{"compound": "TiVTe4", "space_group": "P2/m", "method": "PBE+D3(BJ)", "average volume per atom [Å^3/atom]": 24.4}
{"compound": "TiAl2", "system": "thin film exposing the (001) face, ≈12 Å thick, Al → Si substitution at the outermost Al sites", "method": "PBEsol", "workfunction [eV]": 3.97}
{"compound": "NiZnSn2 (10-10)", "space_group": "No. 164", "system": "14.4 Å thick film", "method": "r²SCAN", "remark": "doubtful: it includes the strain energy of another functional's geometry", "surface energy σ [J/m²]": 0.90}
{"compound": "fct CoPt", "expt.": "net moment = 1.2 μB/atom", "method": "PBEsol", "magnetic moment per atom [Bohr magnetons per atom]": 1.17}
{"compound": "YAl2N3 (1 1 0)", "space_group": "No. 36", "system": "15.0 Å thick film", "method": "LDA", "IP [eV]": 4.05}
{"compound": "InTe", "space_group": "P63/mmc", "system": "sheet, 1 layer", "method": "r²SCAN+D3(BJ)", "direction-averaged hole mass m_h (harmonic mean) [mₑ]": 3.220}
{"compound": "Pt4Ag4MgPb3", "space_group": "No. 25", "method": "EAM (force field)", "remark": "doubtful: it relaxed to a cell whose proportions differ from the given one's by over 8%", "bulk modulus B [GPa]": 91}
{"compound": "TiPdGe (10-10)", "space_group": "No. 189", "system": "13.2 Å thick film", "method": "CHGNet 0.3.0 (machine-learned potential)", "surface energy σ [J/m²]": 0.86}
{"compound": "Tc (technetium)", "space_group": "No. 225", "system": "(0 0 1) facet, 11.6 Å thick film", "method": "PBE", "mean nearest-neighbour (NN) spacing [Å]": 2.660, "film thickness measured between the outermost atomic centers [Å]": 9.427, "minimum nearest-neighbour distance [Å]": 2.630}
{"compound": "Zr2Rh2BiSb", "space_group": "No. 160", "system": "Sn incorporated on the Bi sublattice, 1 out of 4", "method": "MACE-MPA-0 (machine-learned potential)", "ΔE_sub [eV]": -0.45}
{"compound": "Sr2PH", "space_group": "P3m1", "method": "r²SCAN+D3(BJ)", "remark": "doubtful: it includes the strain energy of another functional's geometry", "enthalpy of formation [eV atom⁻¹]": -0.95}
{"compound": "Cd2Zn4S3Se3", "space_group": "No. 8", "method": "PBE", "enthalpy of formation [eV atom⁻¹]": -0.70}
{"compound": "Sn3Se2Te", "space_group": "P-3m1", "system": "(11-20) surface, 4.4 Å film", "method": "r²SCAN", "CBM depth below vacuum [eV]": 3.61}
{"compound": "Ge (germanium)", "system": "(1 1 0) facet, H-passivated thin film, t = 10.1 Å", "method": "PBE", "theoretical VBM–CBM gap [eV]": 0.62}
{"compound": "In3P2As (11-20)", "space_group": "No. 156", "system": "8.4 Å thick film", "method": "PBEsol", "CBM depth below vacuum [eV]": 4.00}
{"compound": "HfS3", "space_group": "P21/m", "system": "sheet, 1 layer", "method": "r²SCAN", "IP [eV]": 6.21}
{"compound": "In10AlGaTe12", "system": "two-dimensional structure", "method": "PET-OMat-S (machine-learned potential)", "E_mix (reference: In5GaTe6 and In5AlTe6 sheets of the same type) [meV per atom]": -0.238}
{"compound": "BaSi6N8", "space_group": "No. 44", "system": "C incorporated on the N sublattice (site 1 of 3), dopant: C, 12.5%", "method": "PBE+D3(BJ)", "total spin magnetic moment of the cell [Bohr magnetons]": 1, "maximum spin magnetic moment on a single atom [Bohr magnetons]": 0.777}
{"compound": "ordered Cd0.75Hg0.25S", "space_group": "No. 8", "method": "r²SCAN", "average volume per atom [Å^3/atom]": 25.6}
{"compound": "B3 magnesium selenide (1 1 0)", "system": "10.5 Å thick film", "method": "PBEsol", "IP [eV]": 6.21}
{"compound": "AlBNP", "space_group": "No. 8", "method": "PBEsol", "minimum nearest-neighbour distance [Å]": 1.560}
{"compound": "BaZnAsF", "space_group": "P4/nmm", "system": "(100) surface, 8.4 Å film", "method": "PBEsol", "IP [eV]": 3.62}
{"compound": "ordered Sc0.25Al0.75N", "space_group": "No. 25", "system": "neutral N vacancy (next to 2 Al and 2 Sc), 32-site supercell", "method": "PBE", "avg. 1NN radial relaxation around the defect (+ outward, − inward) [Å]": -0.038, "largest atomic shift in the host crystal [Å]": 0.131}
{"compound": "InCr3O4Cl4", "space_group": "Pmm2", "system": "sheet, 2 layers", "method": "r²SCAN+rVV10", "magnetic moment per atom [Bohr magnetons per atom]": 0.75}
{"compound": "Mg3ZnN", "space_group": "No. 166", "system": "neutral N vacancy, 40-site supercell", "method": "PBE", "avg. 1NN radial relaxation around the defect (+ outward, − inward) [Å]": 0.048, "largest atomic shift in the host crystal [Å]": 0.083}
{"compound": "SnBi (1 0 0)", "space_group": "No. 119", "system": "18.6 Å thick film", "method": "LDA", "workfunction [eV]": 4.34}
{"compound": "ordered InSe0.5S0.5", "space_group": "No. 160", "system": "two-dimensional structure, 2 ML", "method": "rVV10", "IP [eV]": 5.82}
{"compound": "In2Si25C27", "space_group": "No. 44", "system": "near configuration", "method": "r²SCAN", "energy change ΔE on forming the pair from isolated defects [eV]": -0.365}
{"compound": "MnFe2Co (1 1 0)", "space_group": "No. 99", "system": "8.0 Å thick film", "method": "rev-vdW-DF2", "magnetic moment per atom [Bohr magnetons per atom]": 2.19}
{"compound": "ZrGeSi4N8", "space_group": "Pm", "method": "PBE", "average electron effective mass [mₑ]": 0.76}
{"compound": "Mg4SnSi3N8", "space_group": "P3m1", "method": "MACE-MPA-0 (machine-learned potential)", "arithmetic mean of the Voigt and Reuss shear moduli [GPa]": 47.21, "aggregate Young's modulus Y (VRH) [GPa]": 126.2, "stiffness matrix element C11 [GPa]": 199.7, "stiffness matrix element C12 [GPa]": 111.4, "stiffness matrix element C13 [GPa]": 75.38, "stiffness matrix element C33 [GPa]": 236.9}
{"compound": "Ca2Au2Pb", "space_group": "No. 127", "method": "revPBE+D3(BJ)", "N(E) within ~0.4 eV of E_F [states/eV per atom]": 0.442}